Simulation summary

| crystal | space group | functional | volume [Å³/atom] | measured |
|---|---|---|---|---|
| BiSnSbO6 | P6322 | r²SCAN | 13.9 | - |
| β-KFeSiO4 | - | PBE | 16.0 | - |
| NiGa3 | Cmcm | r²SCAN | 15.5 | - |
| KLa2Pt3As3 | P-6m2 | r²SCAN | 23.9 | - |
| KMn4AsSe3 | Cmcm | r²SCAN | 27.4 | - |
| NaCo2F6 | C2 | r²SCAN+U | 12.3 | - |
| KCoVSiO6 | C2 | r²SCAN+U | 12.4 | - |
| CoF3 | C2221 | r²SCAN+U | 11.3 | CoF3 (R-3c): volume = 12.09 Å³/atom (diffraction) |